tetragonal Fr2NbSeBr5 (space group #107), neutral He interstitial defect, 36-atom cell
functional: DFT-HSE06
calculated largest eigenvalue gap in the neighborhood of the Fermi level: 2.322 eV
calculated occupied-unoccupied gap: 2.322 eV

ZrSi3O8 (space group Cmmm), neutral Si vacancy (site 2 of 2), 24-atom cell
functional: DFT-HSE06
remark: doubtful: a hybrid seldom loses a moment, so this one has probably kept a false state from its start
calculated largest eigenvalue gap in the neighborhood of the Fermi level: 4.026 eV
calculated occupied-unoccupied gap: 0.674 eV
total spin moment per cell: 0.000 Bohr magnetons
maximum atom-resolved spin moment: 0.726 Bohr magnetons

alpha-UH2O4, neutral U vacancy defect, 56-atom cell
functional: LDA+U
calculated largest eigenvalue gap in the neighborhood of the Fermi level: 1.995 eV
calculated occupied-unoccupied gap: 1.995 eV

triclinic RbCN5O2 (space group #1), Ba substituting for Rb, 1 in 4
functional: DFT-PBEsol
remark: doubtful: it relaxed to a cell whose proportions differ from the given one's by over 8%
calculated largest eigenvalue gap in the neighborhood of the Fermi level: 2.604 eV
calculated occupied-unoccupied gap: 0.000 eV

orthorhombic GaAl5P3As3 (space group #25)
functional: DSH
calculated largest eigenvalue gap in the neighborhood of the Fermi level: 2.264 eV
calculated occupied-unoccupied gap: 2.264 eV

orthorhombic HfSe5 (space group #63)
functional: B3LYP
remark: doubtful
calculated largest eigenvalue gap in the neighborhood of the Fermi level: 0.278 eV
calculated occupied-unoccupied gap: 0.278 eV

wurtzite ZnS (space group P63mc), Pt substituting for Zn, 1 in 18
functional: DFT-HSE06
remark: doubtful
calculated largest eigenvalue gap in the neighborhood of the Fermi level: 1.294 eV
experiment: undoped ZnS (2H, P63mc): band gap = 3.91 eV (2 K, gap at Gamma)

HgZn5Te6 (space group R3), neutral Zn vacancy (site 1 of 3), 24-atom cell
functional: DFT-PBEsol
calculated largest eigenvalue gap in the neighborhood of the Fermi level: 0.811 eV
calculated occupied-unoccupied gap: 0.000 eV

tetragonal SnS2 (space group #141)
functional: DD-RSH-CAM
calculated largest eigenvalue gap in the neighborhood of the Fermi level: 2.293 eV
calculated occupied-unoccupied gap: 2.293 eV
experiment: SnS2 (P-3m1): band gap = 2.2 eV (n-type)

Zn2Sn2P3Sb (space group C2), Si substituting for Sb, 1 in 4
functional: DFT-HSE06
remark: doubtful: the k-mesh, or the interpolation on it, may be too coarse
calculated largest eigenvalue gap in the neighborhood of the Fermi level: 0.937 eV

tetragonal AgCuZnSnSe4 (space group #82), Ge substituting for Sn, 1 in 4
functional: DFT-r2SCAN
calculated largest eigenvalue gap in the neighborhood of the Fermi level: 0.353 eV
calculated occupied-unoccupied gap: 0.165 eV
experiment: AgCuZnSnSe4 (alloy, I-4): band gap = 1.12 eV (film)

monoclinic K2YSbS4 (space group #10), neutral S vacancy defect (next to 2 Sb and 1 Y), 32-atom cell
functional: r²SCAN+D3(BJ)
calculated largest eigenvalue gap in the neighborhood of the Fermi level: 1.262 eV
calculated occupied-unoccupied gap: 1.262 eV

trigonal ZrSiC2 (space group #156), neutral C vacancy defect (4-fold site), 36-atom cell
functional: DD-r²SCANH
remark: doubtful: the moment doesn't fit the electron count, so bands are partly filled on this k-mesh
calculated largest eigenvalue gap in the neighborhood of the Fermi level: 0.435 eV
calculated occupied-unoccupied gap: 0.000 eV
total spin moment per cell: 0.999 Bohr magnetons
maximum atom-resolved spin moment: 0.103 Bohr magnetons

rhombohedral LuBiO3 (space group #161)
functional: DFT-HSE06
calculated largest eigenvalue gap in the neighborhood of the Fermi level: 4.410 eV
calculated occupied-unoccupied gap: 4.410 eV

monoclinic Zr2Sn3Se10 (space group #12), neutral Sn vacancy defect (site 2 of 2), 30-atom cell
functional: PBEsol0
remark: doubtful: the cell, or its vacuum, may be too small for this result
calculated largest eigenvalue gap in the neighborhood of the Fermi level: 1.965 eV
calculated occupied-unoccupied gap: 1.965 eV

Rb2NaAlH6 (space group Fm-3m), Sn substituting for Al, 1 in 4
functional: DFT-PBEsol
calculated largest eigenvalue gap in the neighborhood of the Fermi level: 1.198 eV
calculated occupied-unoccupied gap: 0.000 eV

orthorhombic Al4P2AsSb (space group #38), neutral As vacancy defect, 32-atom cell
functional: HSEsol
calculated largest eigenvalue gap in the neighborhood of the Fermi level: 0.318 eV
calculated occupied-unoccupied gap: 0.318 eV
total spin moment per cell: 0.997 Bohr magnetons
maximum atom-resolved spin moment: 0.063 Bohr magnetons

orthorhombic Zn3Sn2O7 (space group #36), Mg substituting for Zn (site 2 of 2), 1 in 12
functional: r²SCAN+rVV10+SOC
calculated largest eigenvalue gap in the neighborhood of the Fermi level: 1.948 eV
calculated occupied-unoccupied gap: 1.948 eV

orthorhombic YSc2In3N6 (space group #47), As substituting for N (next to 4 In and 2 Sc), 1 in 24
functional: DFT-HSE06
calculated largest eigenvalue gap in the neighborhood of the Fermi level: 0.663 eV
calculated occupied-unoccupied gap: 0.663 eV

rhombohedral Ca2LaFeO6 (space group #148), Mn substituting for Fe, 1 in 4
functional: DFT-r2SCAN
remark: not the ground state; doubtful
calculated largest eigenvalue gap in the neighborhood of the Fermi level: 1.226 eV

tetragonal SrAg2Te2 (space group #139), Se substituting for Te, 1 in 18
functional: HISS+SOC
calculated largest eigenvalue gap in the neighborhood of the Fermi level: 1.523 eV
calculated occupied-unoccupied gap: 1.523 eV

ScAgV2O7 (space group C2), Nb substituting for V, 1 in 6
functional: DFT-PBEsol
calculated largest eigenvalue gap in the neighborhood of the Fermi level: 1.817 eV
calculated occupied-unoccupied gap: 1.817 eV

monoclinic Ba4Bi2O (space group #11), neutral Cu interstitial defect, 28-atom cell
functional: optB88-vdW
calculated largest eigenvalue gap in the neighborhood of the Fermi level: 0.587 eV
calculated occupied-unoccupied gap: 0.000 eV

α-Mg2C3, Pb substituting for Mg, 1 in 16
functional: r²SCAN0
calculated largest eigenvalue gap in the neighborhood of the Fermi level: 2.942 eV
calculated occupied-unoccupied gap: 2.942 eV

R-phase BiFeO3
functional: DFT-HSE06
calculated largest eigenvalue gap in the neighborhood of the Fermi level: 3.518 eV
calculated occupied-unoccupied gap: 3.518 eV
maximum atom-resolved spin moment: 4.065 Bohr magnetons
experiment: ordered moment = 4.11 μB (rhombohedrally distorted perovskite, single crystal, for Fe)

triclinic SiO2 (space group #1)
functional: DSH
calculated largest eigenvalue gap in the neighborhood of the Fermi level: 11.18 eV
calculated occupied-unoccupied gap: 11.18 eV
experiment: SiO2 (phase not stated): band gap = 9.0 eV (300 K)

tetragonal Ga2SiS (space group #122), Sb substituting for Si, 6.25% Sb
functional: DFT-PBEsol
calculated largest eigenvalue gap in the neighborhood of the Fermi level: 1.239 eV
calculated occupied-unoccupied gap: 0.000 eV

monoclinic Zn3PBrI2 (space group #6), Se substituting for P, 1 in 4
functional: DFT (LDA)
calculated largest eigenvalue gap in the neighborhood of the Fermi level: 1.444 eV
calculated occupied-unoccupied gap: 0.000 eV

trigonal MgCd2STe2 (space group #156), Hg substituting for Cd (next to 3 S and 1 Te), 1 in 8
functional: DFT-HSE06
calculated largest eigenvalue gap in the neighborhood of the Fermi level: 1.083 eV
calculated occupied-unoccupied gap: 1.083 eV

monoclinic TlIn4I5 (space group #12)
functional: N12
calculated largest eigenvalue gap in the neighborhood of the Fermi level: 1.160 eV
calculated occupied-unoccupied gap: 1.160 eV

two-layer pseudowollastonite (CaSiO3) (space group #15), Bi substituting for Si (site 1 of 2), 1 in 6
functional: evGW0@r²SCAN
remark: doubtful
calculated largest eigenvalue gap in the neighborhood of the Fermi level: 3.676 eV

RbBe2F5 (space group C2)
functional: r²SCAN+rVV10
calculated largest eigenvalue gap in the neighborhood of the Fermi level: 8.332 eV
calculated occupied-unoccupied gap: 8.332 eV